Calculated properties

1. Pd6Ca8Sr (space group R-3), neutral V_Pd, simulation box of 30 atoms: HSE06 density of electronic states g(E) within roughly 0.4 eV on either side of the Fermi level 0.405 states/eV per atom
2. double perovskite RuLa2LiO6: BLYP (remark: not the ground state) maximum local spin moment 1.787 Bohr magnetons; vs experiment: ordered moment 2.2 μB (for Ru, give or take 0.2, by neutron diffraction)
3. ordered Cd0.8Zn0.2Te (space group Cm), (010) face, slab thickness = 6.8 Å: N12 valence band maximum below the vacuum level 5.02 eV
4. InBP2 (space group R3m), (11-20) face, slab thickness = 9.1 Å: HSE06 calculated minimum direct band gap 1.342 eV
5. Ti2CF2 (space group P-3m1): r2SCAN+D3(BJ) volume 11.0 Å³ per atom
6. SnZnMg (space group Cmc21), Co_Zn, on 1 of 8 sublattice sites: r2SCAN energy of substitution 0.27 eV
7. TaIrCoAl (space group P4mm), Nb substituting for Ta, 1 in 8: r2SCAN density of electronic states g(E) within roughly 0.4 eV on either side of the Fermi level 0.582 states/eV per atom
8. Hf11ZrFe2Ni2 (space group Amm2): PBEsol+DMFT largest paramagnetic-state d-shell local moment at long times 0.382 Bohr magnetons, maximum instantaneous local moment of a d shell 1.714 Bohr magnetons, mass enhancement m*/m 1.156
9. SnLi2O3 (space group Cmc21), (100) face, slab thickness = 15.1 Å: HSE06@PBE CBM depth below vacuum 3.64 eV
10. 3R-AlCuO2, Ir_Al, on 1 of 7 sublattice sites: HSE06 lattice parameter a 2.894 Å, c 16.96 Å, average distance from the dopant site to its 6 nearest neighbors 2.042 Å, volumetric strain based on volume per atom 2.923 %
11. InAuMg, (110)-oriented film, roughly 9 Å in thickness, outermost Au sites occupied by Hg: optB88-vdW density of electronic states g(E) within roughly 0.2 eV on either side of the Fermi level 0.463 states/eV per atom
12. B2 AlIr (space group Pm-3m), Ga_Ir, on 1 of 16 sublattice sites: HSE06 energy of substitution 3.25 eV
13. Zn2MoTi2Zr (space group Cmmm): r2SCAN+SOC volume 16.6 Å³ per atom
14. SnZrS2Se2 (space group Cm), two-dimensional structure, N = 2 layers: r2SCAN+D3(BJ) cleavage energy 0.31 J m⁻²
15. Sn4CdSe5 (space group I4/m): HSE06 (remark: doubtful: it includes the strain energy of another functional's geometry) E_f -0.43 eV/atom
16. monoclinic ZrO2 (space group P21/c): DD-RSH-CAM calculated largest eigenvalue gap in the neighborhood of the Fermi level 6.310 eV, calculated E_gap (HOMO-LUMO) 6.310 eV; vs experiment: band gap 5.5 eV
17. chalcopyrite AlAgS2, Sc_Al, 25% Sc-doped: r2SCANh calculated largest eigenvalue gap in the neighborhood of the Fermi level 3.131 eV, calculated E_gap (HOMO-LUMO) 3.131 eV; vs experiment: undoped AlAgS2 (I-42d): band gap 3.13 eV (single crystal, room-temperature gap)
18. Ni4CaO8 (space group R-3m), As_Ni (site 1 of 2), on 1 of 8 sublattice sites: PBEsol+DMFT largest paramagnetic-state d-shell local moment at long times 1.781 Bohr magnetons, maximum instantaneous local moment of a d shell 1.846 Bohr magnetons
19. NiZrSi (space group P4/nmm), Cu_Ni, on 1 of 8 sublattice sites: HSE06 density of electronic states g(E) within roughly 0.4 eV on either side of the Fermi level 0.370 states/eV per atom
20. Mo2Si3C5 (space group Cm), neutral H_i, 30-atom host supercell, chemical potentials taken from the elemental phases: PET-MAD-S 1.6 (machine-learned potential) E_form 0.84 eV
21. SnBaS3 (space group Pnma), (010) face, slab thickness = 7.9 Å: N12 CBM depth below vacuum 3.72 eV
22. SrAg8Ga4 (space group P-1), Li substituting for Ag (10-fold site), 1 in 16: LDA density of electronic states g(E) within roughly 0.4 eV on either side of the Fermi level 0.307 states/eV per atom
23. Ti2HfC2N (space group P3m1), neutral N_C (next to 6 Ti), simulation box of 54 atoms: rev-vdW-DF2 density of electronic states g(E) within roughly 0.4 eV on either side of the Fermi level 0.236 states/eV per atom
24. YIn6 (space group P4/nbm): r2SCAN lattice parameter a 6.630 Å, c 8.398 Å, density 6.997 g/cm^3, average distance from each atom to its closest neighbor 2.927 Å, smallest interatomic separation 2.706 Å